Calculated properties

With DFT-r2SCAN, we obtain for ZrAgAl (space group P-62m) an elastic constant C33 of 174.6 GPa, an elastic constant C44 of 76.41 GPa, a Poisson's ratio (Hill average) of 0.292, a longitudinal speed of sound in a polycrystal of 5.465 km/s, a transverse speed of sound in a polycrystal of 2.960 km/s and an elastic Debye temperature of 370.5 K.
With TM, we obtain for cubic Mn$_7$Ge (space group Fm$\bar{3}$m) (remark: doubtful: it includes the strain energy of another functional's geometry) an energy of formation of 0.4 eV per atom.
Calculations on trigonal Hf$_3$ZrN$_2$Te$_2$ (space group P3m1) with MS-B86bl yield an energy of formation of -1.0 eV per atom.
Calculations on Ti3GaC (space group Pm-3m) with DFT-HSE06 yield a density of states within about 0.2 eV of the Fermi level of 0.443 states/eV per atom, a shear modulus (Hill average) of 112.8 GPa, a Young's modulus (Hill average) of 278.0 GPa, an elastic constant C11 of 369.9 GPa, an elastic constant C12 of 74.64 GPa and an elastic constant C44 of 94.15 GPa.
Calculations on monoclinic CdBiP (space group C2) with BEEF-vdW yield a density of states within about 0.2 eV of the Fermi level of 0.084 states/eV per atom.
With rSCAN, we obtain for cubic tantalum(IV) carbide (+1.6% isotropic strain within the (001) plane) (remark: doubtful) an energy relative to the unstrained cell of 14.64 meV/atom.
Calculations on triclinic C$_{10}$H$_8$N$_2$S (space group P$\bar{1}$) (1.5 GPa) with HSE06+D3(BJ) yield a computed band gap of 3.9 eV.
With DFT-HSE06, we obtain for tetragonal TiFeN (space group P4/nmm) (AFM ↑↑↓↓) a computed band gap of 0.0 eV.
Calculations on hexagonal BaMoSe$_3$ (space group P6$_3$/mmc) (3 GPa) with DFT-r2SCAN yield a density of states within about 0.2 eV of the Fermi level of 0.385 states/eV per atom, a spin polarisation near the Fermi level of 65.23 % and a largest spin moment on one atom of 1.345 μB.
Calculations on monoclinic CoPt$_4$Ni$_8$ (space group C2/m) with DFT-PBEsol yield a volume of 12 Å³ per atom.
With DFT-PBEsol, we obtain for orthorhombic Pd$_5$AuBi$_4$ (space group Immm) (8 GPa) a volume of 19 Å³ per atom.
Calculations on Nd3FeSn (space group Pm-3m) (on the lattice of Sc3FeSn) with PBEsol+SOC yield a density of states within about 0.2 eV of the Fermi level of 3.502 states/eV per atom, a largest spin moment on one atom of 2.964 μB and a largest orbital moment on one atom, in size of 2.581 μB.
Calculations on orthorhombic Pd$_3$Ag$_2$Pb (space group Cmmm) with DFT-PBEsol (remark: without LO-TO splitting) yield a top optical phonon of 185 cm⁻¹.
With DFT-r2SCAN, we obtain for orthorhombic Mn$_5$PtCo$_6$ (space group Cmmm) (remark: doubtful: the average over energy may be far from the value at the Fermi level itself, and can even change the other way) a density of states within about 0.4 eV of the Fermi level of 0.818 states/eV per atom.
When unstrained AuIn2 (Fm-3m) is measured, the volume is 22.91 Å³/atom (diffraction). Calculations on orthorhombic AuIn$_2$ (space group Pnma) (+1% isotropic strain within the (010) plane) with PET-MAD-S 1.6 (machine-learned potential) yield a volume of 23 Å³ per atom.
With DFT-PBEsol, we obtain for Ti (space group Pm-3n) a net moment of 0.4 μB per atom.
When Ca2FeMoO6 (monoclinic double perovskite, P21/c) is measured, the saturation moment per atom is 0.37 μB (ceramic, SQUID magnetometry). Calculations on Ca2FeMoO6 (space group Fm-3m) with LAK yield a net moment of 0.1 μB per atom.
With SCAN, we obtain for WAlO4 (space group Cmmm) (-0.75% biaxial strain in the (001) plane) a density of states within about 0.2 eV of the Fermi level of 0.141 states/eV per atom.
Calculations on orthorhombic NbW$_3$Mo (space group Fmm2) (4 GPa) with DFT-r2SCAN yield a volume of 16 Å³ per atom.
In the lab, NiF2 (P42/mnm) shows a band gap of 9.0 eV. In the lab, NiF2 (rutile, P42/mnm) shows an ordered moment of 1.99 μB (powder, for Ni, neutron diffraction). With DFT-HSE06, we obtain for PdF2-type nickelous fluoride (AFM ↑↑↓↓) a computed smallest direct gap of 5.928 eV, a largest spin moment on one atom of 1.792 μB and an energy relative to the parallel start of -10.02 meV per Ni atom.
Calculations on tetragonal Ti$_3$Co$_4$ (space group I4/mmm) with DFT-PBEsol yield an elastic constant C13 of 128.6 GPa, an elastic constant C33 of 248.8 GPa, an elastic constant C44 of 78.51 GPa, a largest spin moment on one atom of 1.261 μB, a Poisson's ratio (Hill average) of 0.326 and a longitudinal speed of sound in a polycrystal of 6.017 km/s.
With rVV10, we obtain for triclinic C$_4$H$_8$N$_{10}$O$_8$ (space group P$\bar{1}$) (4.5 GPa) (remark: doubtful) a mean electron mass of 4.04 electron masses.
Calculations on Fe6PtPdNi2 (space group P4mm) with MACE-MPA-0 (machine-learned potential) yield a lowest optical phonon at the zone centre (negative if imaginary) of 53.39 cm⁻¹.
Calculations on Al2InAs3 (space group Cmc21) with DFT-HSE06 yield a volume of 25 Å³ per atom.
Calculations on a sheet of PbI2 (+0.5% biaxial strain in its plane) with rSCAN yield an ionization potential of 6.8 eV.
Calculations on In2Ga2P3Sb (space group Cm) (-1.5% biaxial strain in the (010) plane) with MACE-MPA-0 (machine-learned potential) yield a volume of 26 Å³ per atom.
Calculations on monoclinic Sn$_2$CdHgSe$_4$ (space group P2/m) with DFT-r2SCAN yield a density of 7.013 g/cm³, a mean distance to the nearest neighbour of 2.910 Å, a lattice constant a of 7.057 Å, a lattice constant b of 4.095 Å, a lattice constant c of 7.098 Å and a β of the conventional cell of 90.18 °.
With r²SCAN-L, we obtain for hexagonal Zr$_4$AlSiC$_2$ (space group P$\bar{6}$m2) a volume of 17 Å³ per atom.
With DFT-HSE06, we obtain for orthorhombic Nb$_3$WPt$_8$ (space group Immm) a volume of 16 Å³ per atom.
Calculations on NbVO4 (space group Pmn21) with DFT-r2SCAN yield an energy of formation of -2.7 eV per atom.
Calculations on Mg2Ti2Ir2InAl (space group P-4m2) (+1% biaxial strain in the (001) plane, other dimensions held) with DFT-PBEsol yield an onset of strong absorption (10 per μm) of 1.336 eV, a reflectance at 589 nm of 61.85 %, a refractive index at 589 nm of 4.476, an extinction coefficient at 589 nm of 4.117, a refractive index at 193 nm of 1.686 and an extinction coefficient at 193 nm of 2.494.
Calculations on cubic Rb$_2$SiH$_6$ (space group Fm$\bar{3}$m) (-1% isotropic strain within the (111) plane) with DFT-PBEsol yield a mean electron mass of 0.43 electron masses.